Calculations on cubic ZnS with HSE06@PBE yield a calculated widest gap near the Fermi level of 3.551 eV and a calculated gap between filled and empty levels of 3.551 eV. Experiment gives it a band gap of 3.54 eV (sphalerite, 298 K).
Calculations on the neutral Geᵢ defect in GeSi₅ (Imm2) (supercell of 30 atoms) with TPSS yield a calculated widest gap near the Fermi level of 0.550 eV and a calculated gap between filled and empty levels of 0.000 eV.
Calculations on ordered In₀.₂₅Ga₀.₇₅Se₀.₅S₀.₅ (P3m1) with PBEsol+D3 yield a calculated widest gap near the Fermi level of 0.578 eV and a calculated gap between filled and empty levels of 0.578 eV.
With HSE03, we obtain for the As_{S} defect in a sheet of GaS (+1.2% in-plane biaxial strain, 12.5% As doping) a calculated widest gap near the Fermi level of 1.780 eV, a calculated gap between filled and empty levels of 0.590 eV, a net spin moment of the cell of 1 μB and a largest spin moment on one atom of 0.254 μB.
With SCAN, we obtain for the N_{O} defect (4-fold site) in α-LiBO₂ (1-in-16 replacement) a calculated widest gap near the Fermi level of 2.871 eV and a calculated gap between filled and empty levels of 2.339 eV. When undoped LiBO2 (P21/c) is measured, the optical gap is 7.56 eV (vacuum-UV transmission cutoff).
With HSE06 hybrid DFT, we obtain for a neutral Zr-on-Hf antisite in Hf2ZrTiO8 (P-42m) (24-atom cell) a calculated widest gap near the Fermi level of 5.145 eV and a calculated gap between filled and empty levels of 5.145 eV.
Calculations on the neutral v_{Sn} defect (site 1 of 2) in CuInSn₂P₄ (I4̄) (supercell of 32 atoms) with DFT-LDA yield a calculated widest gap near the Fermi level of 0.225 eV and a calculated gap between filled and empty levels of 0.000 eV.
With PBEsol0, we obtain for ordered AlAs₀.₅Sb₀.₅ (R3m) a calculated widest gap near the Fermi level of 1.885 eV and a calculated gap between filled and empty levels of 1.885 eV.
Calculations on the In_{Ga} defect in GaP (1-in-16 replacement) with HSE06@PBE yield a calculated widest gap near the Fermi level of 2.261 eV and a calculated gap between filled and empty levels of 2.261 eV. Experimentally, undoped GaP (F-43m) has a band gap of 2.2 eV.
Calculations on lithium niobite (LiNbO₂) with r2SCANh yield a calculated widest gap near the Fermi level of 2.433 eV and a calculated gap between filled and empty levels of 2.433 eV.
Calculations on Ni₂SiO₄ (Fd3̄m) with vdW-DF-cx yield a calculated widest gap near the Fermi level of 0.754 eV and a calculated gap between filled and empty levels of 0.754 eV.
Calculations on the Si_{Ga} defect in ScIn₂GaO₆ (R3) (1-in-4 replacement) with GGA-PBEsol yield a calculated widest gap near the Fermi level of 2.223 eV and a calculated gap between filled and empty levels of 0.000 eV.
With GGA-PBE, we obtain for the neutral Zn_{Mg} defect (site 2 of 2) in ordered Mg₀.₄Zn₀.₆O (R3m) (supercell of 30 atoms) a calculated widest gap near the Fermi level of 1.127 eV and a calculated gap between filled and empty levels of 1.127 eV. Experimentally, Mg0.4Zn0.6O (alloy, wurtzite, P63mc) has an optical gap of 4.35 eV (film, 298 K, approximate, excitonic absorption edge, barrier layers, optical transmittance).
Calculations on Ag substituting for Cd in Be3CdO4 (Pm) (1 in 4) with PBEsol0 (remark: doubtful) yield a calculated widest gap near the Fermi level of 1.882 eV.
Calculations on ordered Zr₀.₅Ti₀.₅SSe (P3m1) with r2SCAN+D3(BJ) yield a calculated widest gap near the Fermi level of 0.325 eV and a calculated gap between filled and empty levels of 0.325 eV.
Calculations on the Sb_{Ti} defect (site 1 of 2) in BaSr₂Ti₃O₉ (P3̄m1) (1-in-9 replacement) with HSE06 hybrid DFT yield a calculated widest gap near the Fermi level of 3.338 eV, a calculated gap between filled and empty levels of 0.000 eV, a net spin moment of the cell of 1 μB and a largest spin moment on one atom of 0.113 μB.